C4H8Cl2CoO2 (C2/c): calculated and measured properties

### Volume
| source | value | notes |
|---|---|---|
| r²SCAN+rVV10 | 10.22 Å³/atom | calculated |
| experiment | 10.65 Å³/atom | 293 K, diffraction |